DFT results

With PBEsol+D3(BJ), we obtain for MgLi2SnSe4 in I-4 an electron effective mass of 0.28 mₑ.
With HSE06, we obtain for ordered Mg₀.₄Cd₀.₆S₀.₂Se₀.₈ in #160 a computed minimum direct band gap of 2.031 eV.
Calculations on AuBC₄N₄ in #215 with PBEsol (remark: without LO-TO splitting) yield an ω_max(Γ) of 2290 cm⁻¹.
Calculations on In₂Ga₄AlP₇ in #44 (-2% uniaxial strain parallel to [100]) with PBEsol (remark: doubtful) yield a mean clamped-ion dielectric constant of 10.47 and a long-wavelength index of refraction (isotropic average) of 3.235.
With PET-MAD-S 1.6 (machine-learned potential), we obtain for Pd5Mg in P-62m a V/N of 15.1 Å3/atom.
With LDA (VWN), we obtain for Pt2Mo-type VNi₂ (+1% uniaxial strain parallel to [001]) a computed band gap of 0.00 eV.
Calculations on In2GaAlAs4 in Cm with LDA yield a computed band gap of 0.00 eV.
Calculations on ordered Mg₀.₂Cd₀.₄Hg₀.₄O in #1 with PBEsol yield an incompressibility of 102 GPa.
Calculations on Mo4Se3 in R-3m (on the lattice of Bi4Se3) with r2SCAN+rVV10 yield a density of states within about 0.2 eV of the Fermi energy of 0.387 states/eV per atom, a spin polarisation of the electronic states near the Fermi level of 56.26 % and a largest atomic spin magnetic moment of 2.705 Bohr magnetons.
Calculations on ordered Ge₀.₂₅Si₀.₇₅O₂ in #47 with PET-OMAD-S (machine-learned potential) yield a G_VRH of 184.0 GPa, a Young's modulus (Voigt–Reuss–Hill average) of 449.6 GPa, a polycrystalline Poisson's ratio ν (Hill average) of 0.222, a polycrystalline P-wave velocity of 10.38 km/s, a transverse wave speed c_T in a polycrystalline solid of 6.205 km/s and a Debye temperature from elastic constants of 1012 K.
Calculations on Zr₄AgZn in #123 with MACE-MPA-0 (machine-learned potential) yield a lowest zone-centre optic mode frequency (negative when imaginary) of 74.14 cm⁻¹.
With PBEsol, we obtain for SrCaZrPbO₆ in #146 a computed minimum direct band gap of 2.566 eV.
With HSE06, we obtain for copper germanium telluride (Cu₂GeTe₃) in #44 (under biaxial strain of +2% in the (010) plane) a computed band gap of 0.00 eV.
Calculations on ordered HgSn₀.₅Si₀.₅Sb₂ in #82 with LDA yield an enthalpy of formation of 0.09 eV/atom.
With PBEsol, we obtain for V₂MoFe in #216 an incompressibility of 237 GPa.
Calculations on NaCl-type gallium mononitride (under biaxial strain of +4.5% in the (110) plane) with TM yield a V/N of 10.2 Å3/atom. As measured, unstrained GaN (P63mc) has a volume of 11.52 Å³/atom (diffraction).
With GW (G₀W₀@r2SCAN), we obtain for BeCd₃S₂Se₂ in #160 (under biaxial strain of +1% in the (10-10) plane) a computed minimum direct band gap of 1.817 eV.
With LDA, we obtain for ZrHfZn in I4mm an elastic stiffness c13 of 112.7 GPa, an elastic stiffness c33 of 134.9 GPa, an elastic stiffness c44 of 81.17 GPa, a polycrystalline Poisson's ratio ν (Hill average) of 0.347, a polycrystalline P-wave velocity of 4.203 km/s and a transverse wave speed c_T in a polycrystalline solid of 2.033 km/s.
Calculations on In₅AlSb₆ in #156 with r2SCAN yield an enthalpy of formation of -0.23 eV/atom.
Calculations on V₂Ir₃Al in #123 with PBEsol yield a density of states within about 0.4 eV of the Fermi energy of 0.768 states/eV per atom.
With revTPSS, we obtain for Cu3AsSe3S in R3m (at 1 GPa) a density of states within about 0.2 eV of the Fermi energy of 0.369 states/eV per atom.
With PBEsol, we obtain for CsNaPbF₆ in #149 (remark: doubtful) a harmonic average of the effective mass of holes over crystal directions of 3.860 mₑ.
With HSE06, we obtain for Mo₂Zn in #164 a density of states within about 0.2 eV of the Fermi energy of 0.246 states/eV per atom, a mean Fermi velocity ⟨v_F⟩ of 6.664 10⁵ m/s, a G_VRH of 82.76 GPa, a Young's modulus (Voigt–Reuss–Hill average) of 220.3 GPa, an elastic stiffness c11 of 373.0 GPa and an elastic stiffness c12 of 171.1 GPa.
With PBEsol, we obtain for ordered LaTe₀.₅S₀.₅ in #160 a lowest zone-centre optic mode frequency (negative when imaginary) of 106.8 cm⁻¹.
Calculations on Ca₁₀CuAg in #139 (under biaxial strain of -2.4% in the (110) plane) with HISS yield a density of states within about 0.4 eV of the Fermi energy of 0.760 states/eV per atom, an E_strained − E_unstrained of 6.236 meV per atom and an avg. in-plane stress (+ = tension) of -1.106 GPa.
Calculations on Nb₂Pd₃ in #71 with vdW-DF2 yield a density of states within about 0.2 eV of the Fermi energy of 0.878 states/eV per atom.
Calculations on SrCo₃O₄ in #123 with PBEsol+SOC yield a magnetization M of 0.62 μB per atom.
With r2SCAN, we obtain for NbW in #65 a bulk resistivity at room temperature of 5.3 micro-ohm cm.
Calculations on ZnGa₃Ge₄ in #44 with r2SCAN (remark: doubtful: it includes the strain energy of another functional's geometry) yield an enthalpy of formation of 0.31 eV/atom.
Calculations on ordered MoS₀.₅Se₀.₅Te in #160 with TASK yield a computed minimum direct band gap of 0.924 eV.
With r2SCAN, we obtain for vanadium(IV) oxide(R) (+2% uniaxial strain parallel to [110]) a V/N of 9.9 Å3/atom. In experiments on unstrained VO2 (P42/mnm), the volume is 9.77 Å³/atom (diffraction).
With r2SCAN+SOC, we obtain for Tl4InBr3I2 in C2/m a computed band gap of 1.88 eV.